Within DFT-PBEsol, InNa3 (space group I4/mmm, No. 139) (at 6 GPa) is found to have a lattice constant a of 4.457 Å, a lattice constant c of 9.083 Å, a density of 3.383 g/cm³, a mean distance to the nearest neighbour of 3.151 Å, a shortest distance from Na to its first shell of neighbours of 3.151 Å and a longest distance from Na to its first shell of neighbours of 3.181 Å.

Within PBE+U, CrSrBaO4 (space group Pna2_1, No. 33) is found to have a lattice constant a of 7.393 Å, a lattice constant b of 10.91 Å and a lattice constant c of 5.894 Å.

Within DFT-PBE, NaYF4 (sodium yttrium fluoride) (space group R-3m, No. 166) (+1% uniaxial strain along [0001]) is found to have a lattice constant a of 3.937 Å, a lattice constant c of 19.34 Å, a density of 3.606 g/cm³, a mean distance to the nearest neighbour of 2.274 Å, a shortest distance from Y to its first shell of neighbours of 2.156 Å and a longest distance from Y to its first shell of neighbours of 2.332 Å. Measurements on unstrained NaYF4 (β, fluorite structure, Fm-3m) find a density of 3.87 g/cm³ (298 K).

tetradymite-type Sb2SeTe2 (+2.25% uniaxial strain along [11-20]) was studied in PBE+D3(BJ), where its lattice constant a equals 4.196 Å, its lattice constant c equals 29.07 Å, its density equals 6.407 g/cm³, its mean distance to the nearest neighbour equals 2.985 Å, its shortest distance from Te to its first shell of neighbours equals 2.983 Å and its longest distance from Te to its first shell of neighbours equals 2.996 Å. Measurements on unstrained Sb2SeTe2 (rhombohedral tetradymite, R-3m) find a = 4.178, c = 29.896 Å (300 K, hexagonal setting, powder XRD).

NaMoCs2F6 (space group Fm-3m, No. 225) was studied in DFT-PBE, where its lattice constant a equals 8.999 Å, its density equals 4.545 g/cm³ and its mean distance to the nearest neighbour equals 2.337 Å.

A 2D sheet of PtSn2S4Se2 was studied in DFT-PBE, where its lattice constant a equals 3.727 Å, its lattice constant b equals 19.23 Å, its mean distance to the nearest neighbour equals 2.503 Å, its height between the outermost atoms equals 3.015 Å, its shortest distance from Se to its first shell of neighbours equals 2.531 Å and its longest distance from Se to its first shell of neighbours equals 2.714 Å.

Ni2YSi2 (space group I4/mmm, No. 139) (+1.5% biaxial strain in the (001) plane) was studied in DFT-PBEsol, where its lattice constant a equals 3.984 Å, its lattice constant c equals 9.325 Å, its density equals 5.890 g/cm³, its mean distance to the nearest neighbour equals 2.444 Å, its shortest distance from Si to its first shell of neighbours equals 2.289 Å and its longest distance from Si to its first shell of neighbours equals 2.408 Å. In the lab, unstrained Ni2YSi2 (I4/mmm) shows a = 3.955, c = 9.568 Å (powder, X-ray diffraction).

SnSi2C3 (space group Imm2, No. 44) was studied in rev-vdW-DF2, where its lattice constant a equals 2.810 Å, its lattice constant b equals 3.135 Å, its lattice constant c equals 19.45 Å, its density equals 4.088 g/cm³ and its mean distance to the nearest neighbour equals 1.836 Å.